DFT results

Compound & Symmetry & Case & Method & Remark & Result & lab value \\
\hline
hexagonal cobalt palladium silicide CoPdSi & P-62m, No. 189 & NSP calculation & DFT (LDA) & - & density of states within about 0.4 eV of the Fermi level 0.828 states/eV per atom; energy relative to the ferromagnetic start 0.00 meV per Co atom & - \\
orthorhombic tantalum niobium silicide Ta2NbSi6 & C222, No. 21 & (100) in-plane biaxial strain of -0.8% & DFT-PBE & - & lattice constant a 4.826 Å; lattice constant b 8.269 Å; lattice constant c 6.554 Å; density 7.916 g/cm³; mean distance to the nearest neighbour 2.568 Å; shortest distance from Si to its first shell of neighbours 2.551 Å & - \\
InBiC3N6 & R3c & - & DFT (LDA) & doubtful: it includes the strain energy of another functional's geometry & energy of formation -0.02 eV per atom & - \\
FeSi-type GeRu & - & +1.5% equibiaxial strain in (001), other strain components zero & AM05 & doubtful: the gap is so narrow that the bands may be crossed or inverted & computed band gap 0.08 eV & unstrained GeRu (B20 cubic, P213): band gap 0.15 eV (ceramic, electrical resistivity) \\
cubic perovskite SrNbO3 & Pm-3m & +2.4% biaxial strain in the (001) plane, other dimensions held & DFT-PBE & - & mean in-plane stress, positive in tension 8.700 GPa & - \\
gamma-magnesium hydride & Pbcn, No. 60 & (001) in-plane biaxial strain of +1% & DFT-PBE & - & hole mass (harmonic mean over directions) 1.057 m_e; energy relative to the unstrained cell 0.507 meV/atom; mean in-plane stress, positive in tension 0.968 GPa & - \\
CuPt-ordered InP0.5As0.5 & - & - & GFN1-xTB (tight binding) & - & bulk modulus 60 GPa & - \\
tetragonal calcium aluminum hafnium oxide CaAl2HfO6 & P4/mmm, No. 123 & - & MS2 & - & computed band gap 2.37 eV & - \\